DFT results

Q: What does PBE give for trigonal GdAl2Ge2 [P-3m1]?
A: The largest atomic moment is 6.91 μB, the magnetisation is 0.76 T, the size of the spin polarisation at Fermi level is 28 % and the lead of parallel spins over the best other order is 2 meV per magnetic atom.

Task: estimate the r2SCAN+U result for spinel nickel ferrite.
Answer: largest atomic moment 4.00 μB and magnetisation 0.46 T
Measurements on NiFe2O4 (Fd-3m) find an ordered moment of 4.73 μB (inverse spinel, for Fe, octahedral B site, neutron diffraction) and a saturation magnetisation of 0.34 T (spinel, 298 K).

Task: estimate the r²SCAN result for tetragonal BaTaN2 [P4/nmm].
Answer: largest atomic moment 0.09 μB, magnetisation 0.07 T, size of the spin polarisation at Fermi level 35 % and lead of parallel spins over the best other order 5 meV per magnetic atom

Task: estimate the r2SCAN+rVV10 result for monoclinic VTc2O8 [C2/m].
Answer: largest atomic moment 1.44 μB, magnetisation 0.00 T and lead of parallel spins over the best other order -139 meV per magnetic atom

Task: estimate the r²SCAN result for monoclinic CoNi5Ir [Cm].
Answer: largest atomic moment 2.06 μB, magnetisation 0.97 T, size of the spin polarisation at Fermi level 70 % and lead of parallel spins over the best other order 43 meV per magnetic atom

Task: estimate the PBEsol result for orthorhombic dicalcium ferrite (Ca2Fe2O5) [Ima2].
Answer: largest atomic moment 3.35 μB, magnetisation 0.00 T and lead of parallel spins over the best other order -192 meV per magnetic atom
Experiment gives Ca2Fe2O5 (Pnma) an ordered moment of 4.5 μB (for Fe, 4.2 K).

Task: estimate the r2SCAN+U result for Rb2KCrO4 [P21] (remark: the magnetic order is undecided).
Answer: largest atomic moment 0.77 μB, magnetisation 0.08 T and lead of parallel spins over the best other order 0.0 meV per magnetic atom

Task: estimate the r²SCAN result for orthorhombic BaSrRu2O6 [Pmma].
Answer: largest atomic moment 1.11 μB, magnetisation 0.37 T, size of the spin polarisation at Fermi level 90 % and lead of parallel spins over the best other order 81 meV per magnetic atom

Task: estimate the PBE+U result for CdMnV2O6 [Pmma].
Answer: largest atomic moment 4.11 μB, magnetisation 0.51 T and lead of parallel spins over the best other order 3 meV per magnetic atom

Q: What does PBE give for rhombohedral potassium tetrafluoromanganate(III) (KMnF4) [R-3]?
A: The largest atomic moment is 3.11 μB, the magnetisation is 0.47 T and the lead of parallel spins over the best other order is 11 meV per magnetic atom.
Measurements on KMnF4 (P21/c) find an ordered moment of 2.83 μB (for Mn, 1.5 K, neutron powder diffraction).

Task: estimate the r²SCAN result for orthorhombic RbFeBrCl2 [Ibam].
Answer: largest atomic moment 3.45 μB, magnetisation 0.00 T and lead of parallel spins over the best other order -88.7 meV per magnetic atom

Task: estimate the r2SCAN+rVV10 result for triclinic MnGaSb2O6 [P-1].
Answer: largest atomic moment 3.21 μB, magnetisation 0.00 T and lead of parallel spins over the best other order -24 meV per magnetic atom

Q: What does r²SCAN give for Ti5As3 [P63/mcm] (remark: the magnetic order is undecided)?
A: The largest atomic moment is 0.36 μB, the magnetisation is 0.13 T, the size of the spin polarisation at Fermi level is 29 % and the lead of parallel spins over the best other order is 3 meV per magnetic atom.

Q: What does r²SCAN give for Sr2FeP2 [Ibam]?
A: The largest atomic moment is 3.11 μB, the magnetisation is 0.00 T and the lead of parallel spins over the best other order is -11.7 meV per magnetic atom.

Task: estimate the r2SCAN+U result for monoclinic vanadyl hydroxide (VO(OH)2) [C2/c] (remark: the magnetic order is undecided).
Answer: largest atomic moment 0.74 μB, magnetisation 0.23 T and lead of parallel spins over the best other order 0.0 meV per magnetic atom

Q: What does r²SCAN give for orthorhombic HfNbPt2 [Amm2]?
A: The largest atomic moment is 0.37 μB, the magnetisation is 0.11 T, the size of the spin polarisation at Fermi level is 35 % and the lead of parallel spins over the best other order is 2 meV per magnetic atom.

Task: estimate the r2SCAN+U result for tetragonal chromium dioxide (CrO2) [P4_12_12] (remark: the magnetic order is undecided).
Answer: largest atomic moment 1.65 μB, magnetisation 0.51 T, size of the spin polarisation at Fermi level 100 % and lead of parallel spins over the best other order 1 meV per magnetic atom
When CrO2 (P42/mnm) is measured, the saturation magnetisation is 0.616 T (298 K).

Task: estimate the r2SCAN+rVV10 result for cubic silver chromium disulfide (AgCrS2) [Fd-3m].
Answer: largest atomic moment 2.87 μB, magnetisation 0.51 T and lead of parallel spins over the best other order 10 meV per magnetic atom
Measurements on AgCrS2 (R3m) find an ordered moment of 2.66 μB (for Cr, at 1.5 K, by neutron diffraction, on a powder).

Task: estimate the r2SCAN+U result for NiV2O6 [P42/mnm].
Answer: largest atomic moment 1.64 μB, magnetisation 0.00 T and lead of parallel spins over the best other order -3 meV per magnetic atom

Task: estimate the r²SCAN result for tetragonal Li2CuF6 [P4_2/mnm].
Answer: largest atomic moment 0.56 μB, magnetisation 0.00 T and lead of parallel spins over the best other order -9.4 meV per magnetic atom

Task: estimate the r²SCAN result for trigonal Tl2MnPt3S6 [P-3m1].
Answer: largest atomic moment 3.19 μB, magnetisation 0.00 T and lead of parallel spins over the best other order -4 meV per magnetic atom

Q: What does r2SCAN+U give for rhombohedral Na2NiPdF6 [R3]?
A: The largest atomic moment is 1.71 μB, the magnetisation is 0.00 T and the lead of parallel spins over the best other order is -80 meV per magnetic atom.

Task: estimate the r2SCAN+U+rVV10 result for triclinic RbFeI4 [P-1].
Answer: largest atomic moment 3.59 μB, magnetisation 0.00 T and lead of parallel spins over the best other order -15.8 meV per magnetic atom

Q: What does PBE give for FeTaO4 [P2/c]?
A: The largest atomic moment is 3.73 μB, the magnetisation is 0.00 T and the lead of parallel spins over the best other order is -57.2 meV per magnetic atom.
As measured, FeTaO4 (P42/mnm) has an ordered moment of 2.96 μB (for Fe, 77 K).

Task: estimate the r²SCAN result for hexagonal ScCo3B2 [P6/mmm].
Answer: largest atomic moment 0.54 μB, magnetisation 0.05 T and size of the spin polarisation at Fermi level 3 %

Q: What does r2SCAN+U give for monoclinic Li2CoFe3O6 [C2]?
A: The largest atomic moment is 3.96 μB, the magnetisation is 0.74 T and the lead of parallel spins over the best other order is -61 meV per magnetic atom.

Q: What does r2SCAN+rVV10 give for double perovskite Sr2ScOsO6?
A: The largest atomic moment is 1.31 μB, the magnetisation is 0.00 T and the lead of parallel spins over the best other order is -83 meV per magnetic atom.
In the lab, it shows an ordered moment of 1.6 μB (powder, for Os, neutron diffraction).

Task: estimate the r2SCAN+U result for tetragonal Cs7Ni2F11 [I4/mmm].
Answer: largest atomic moment 1.74 μB, magnetisation 0.00 T and lead of parallel spins over the best other order -41 meV per magnetic atom

Q: What does r2SCAN+U give for triclinic NaFe2F6 [P1]?
A: The largest atomic moment is 4.06 μB, the magnetisation is 0.10 T and the lead of parallel spins over the best other order is -75 meV per magnetic atom.

Task: estimate the r2SCAN+rVV10 result for orthorhombic MnNi6BeTe [Amm2] (remark: the magnetic order is undecided).
Answer: largest atomic moment 3.55 μB, magnetisation 0.63 T and size of the spin polarisation at Fermi level 22 %

Q: What does r²SCAN give for orthorhombic iron selenide (FeSe) [Pnma]?
A: The largest atomic moment is 3.22 μB, the magnetisation is 0.00 T, the size of the spin polarisation at Fermi level is 0.0 % and the lead of parallel spins over the best other order is -200 meV per magnetic atom.

Task: estimate the r2SCAN+U result for MnPtF6 [R-3].
Answer: largest atomic moment 4.20 μB, magnetisation 0.00 T and lead of parallel spins over the best other order -5.9 meV per magnetic atom